DFT results

When V2O5 (C2/m) is measured, the volume is 12.42 Å³/atom (diffraction). According to PET-OMAD-S (machine-learned potential), monoclinic V2O5 (vanadium(V) oxide) (space group C2/m) has a volume per atom of 13 A^3/atom.

At the GGA-PBE level, rhombohedral ordered Mg0.4Zn0.6O (space group R3m) (-3% uniaxial strain along [0001], other dimensions held) shows a conduction-band effective mass of 0.23 m₀.

According to GGA-PBE, pyrochlore lutetium titanate (-3% biaxial strain in the (001) plane, other dimensions held) has a calculated band gap of 2.3 eV.

At the GGA-PBEsol level, rhombohedral CrZnTe2 (space group R-3m) (remark: not the ground state) shows a volume per atom of 22 A^3/atom.